compound, space group, case, measured, theory, computed smallest direct gap [eV]
SiO2 (silica), Cc, strained +1.5% in shear between [010] and [001], "unstrained SiO2 (P42/mnm): optical gap = 8.75 eV (single crystal, 290 K, optical absorption threshold)", GLLB-SC, 10.14
GaB2As3, Imm2, -, -, HSE06, 1.488
Pb2ZrTiO6, P4/mmm, -, -, DD-r2SCANH, 2.979
AlAgSe2O8, C2/m, at a pressure of 6 GPa, -, PBEsol+D3(BJ), 1.860
C6H8N3O5Re, P-1, at a pressure of 6 GPa, -, DD-r2SCANH, 5.262
GaLuB2O6, R-3, +3% equibiaxial strain in (0001), -, LDA, 4.560
Al2Ga4SbPAs4, Cm, -, -, PBEsol+D3(BJ), 0.585
InSeO3Cl, P21/m, -, -, B1WC, 4.205